Formula	Symmetry	Case	experiment	Method	Remark	Result
Ge2Sb2Te5	Cm	Bi substituting for Ge (site 2 of 2), 1 in 8	-	PBEsol	-	calculated energy gap between occupied and unoccupied states 0.000 eV
Ba2AgAuBi2	P-6m2	-	-	SCAN	-	calculated energy gap between occupied and unoccupied states 0.000 eV
HfTiSn2S8	C2/m	neutral Hf-on-Sn antisite defect (Hf_Sn), 24-atom cell	-	PW91	-	calculated energy gap between occupied and unoccupied states 0.000 eV
Sc2Sb4Se6Te3	P1	neutral Sc vacancy (next to 6 Se), 30-atom cell	-	LDA	-	calculated energy gap between occupied and unoccupied states 0.000 eV
GaAs	-	neutral Ga-on-As antisite defect (Ga_As), 54-atom cell	-	LDA	-	calculated energy gap between occupied and unoccupied states 0.000 eV
Hf3ZrSe5Te3	Pm	-	-	HSE06	-	calculated energy gap between occupied and unoccupied states 0.000 eV
Co3Zn2O8	P6_3mc	Cu incorporated on the Zn sublattice (Cu_Zn) (4-fold site), 1 in 4	-	PBEsol	-	calculated energy gap between occupied and unoccupied states 0.000 eV
ordered GaTe0.25Se0.75	P3m1	under +2.4% of biaxial strain in the (0001) plane	-	vdW-DF-cx	-	calculated energy gap between occupied and unoccupied states 0.055 eV
In2GaAl2Sb5	Cm	Hg incorporated on the In sublattice (Hg_In) (site 1 of 2), 25% Hg	-	LDA	-	calculated energy gap between occupied and unoccupied states 0.000 eV; calculated largest energy gap near the Fermi level 0.251 eV
K3TaSb2O9	P-3m1	neutral O vacancy (V_O) (next to 2 Sb), 30-atom cell	-	PBEsol	-	calculated energy gap between occupied and unoccupied states 0.000 eV
Ga3Al2P2As3	Imm2	Fe incorporated on the Ga sublattice (Fe_Ga) (site 2 of 2), 16.7% Fe	-	rSCAN	doubtful: the moment doesn't fit the electron count, so bands are partly filled on this k-mesh	calculated energy gap between occupied and unoccupied states 0.000 eV
ordered Sn0.25Si0.25Ge0.5	Pm	Ga incorporated on the Si sublattice (Ga_Si) (site 1 of 3), 1 in 6	-	LDA	-	calculated energy gap between occupied and unoccupied states 0.000 eV
Sb2SeTe2	P1	neutral Se vacancy (3-fold site), 30-atom cell	undoped Sb2SeTe2 (alloy, R-3m): band gap = 0.42 eV (98 K, FTIR)	PBE	-	calculated energy gap between occupied and unoccupied states 0.199 eV; calculated largest energy gap near the Fermi level 0.201 eV
R8 Si	-	substitutional Sb impurity (Sb_Si) (site 2 of 2), 1 in 32	-	LDA	-	calculated energy gap between occupied and unoccupied states 0.000 eV
ordered InAs0.75Sb0.25	Cm	neutral In vacancy (V_In) (site 5 of 6), 32-atom cell	-	PBEsol	-	calculated energy gap between occupied and unoccupied states 0.000 eV
SiC	P3m1	neutral Si vacancy (V_Si) (site 1 of 3), 24-atom cell	-	r²SCANh	-	calculated energy gap between occupied and unoccupied states 0.796 eV
InGa2Sb3	P3m1	-	-	HSE06	-	calculated energy gap between occupied and unoccupied states 0.137 eV
Ga5AlAs6	P1	neutral As-on-Ga antisite defect (As_Ga) (site 3 of 5), 24-atom cell	-	r²SCAN	-	calculated energy gap between occupied and unoccupied states 0.000 eV
ordered Sb2Se1.5Te1.5	P-1	-	-	LDA	-	calculated energy gap between occupied and unoccupied states 0.076 eV
ordered Ge1.5Si1.5N4	C2	O incorporated on the N sublattice (O_N) (site 1 of 4), 6.25% O	-	PBEsol	-	calculated energy gap between occupied and unoccupied states 0.081 eV
SnGeSb2Te5	Cm	neutral Te vacancy (V_Te) (site 4 of 5), 36-atom cell	-	HSE06	doubtful: the step to a band edge, which was taken from another method's bands, may not hold here	calculated energy gap between occupied and unoccupied states 0.000 eV
MoSeTe	P6_3mc	neutral Te vacancy (V_Te), 24-atom cell	-	rev-vdW-DF2	-	calculated energy gap between occupied and unoccupied states 0.179 eV
Te-I	-	-	-	SCAN	-	calculated energy gap between occupied and unoccupied states 0.019 eV
ordered Si0.5Ge0.5	R3m	neutral Ge self-interstitial (Ge_i), 32-atom cell	-	PBEsol	-	calculated energy gap between occupied and unoccupied states 0.000 eV
β-GaAlO3	C2/m	Mg incorporated on the Ga sublattice (Mg_Ga), 25% Mg	-	r²SCAN0	-	calculated energy gap between occupied and unoccupied states 0.000 eV; M_tot per cell 0.998 μ_B; maximum local spin moment 0.216 μ_B
Cd3Hg2Zn2Te7	R3m	-	-	PBE+D3	-	calculated energy gap between occupied and unoccupied states 0.182 eV
ordered W0.75Mo0.25S2	P-6m2	Sc incorporated on the W sublattice (Sc_W) (site 2 of 2), 1 in 12	-	r²SCAN+D3(BJ)	-	calculated energy gap between occupied and unoccupied states 0.000 eV
SnSi5C6	P3m1	neutral Li interstitial (Li_i), 48-atom cell	-	PBEsol	-	calculated energy gap between occupied and unoccupied states 0.000 eV
Al2NP	P3m1	C incorporated on the P sublattice (C_P), 1 in 9	-	PBEsol	-	calculated energy gap between occupied and unoccupied states 0.000 eV
ordered K0.5Rb0.5Au	Fm-3m	-	-	r²SCAN+rVV10	-	calculated energy gap between occupied and unoccupied states 0.190 eV
PbHfO3	Pbam	In incorporated on the Pb sublattice (In_Pb) (4-fold site), 1 in 8	-	r²SCAN+rVV10	-	calculated energy gap between occupied and unoccupied states 0.508 eV
InGa2N3	P3m1	Ge incorporated on the Ga sublattice (Ge_Ga) (site 3 of 4), 1 in 12	-	LDA	-	calculated energy gap between occupied and unoccupied states 0.000 eV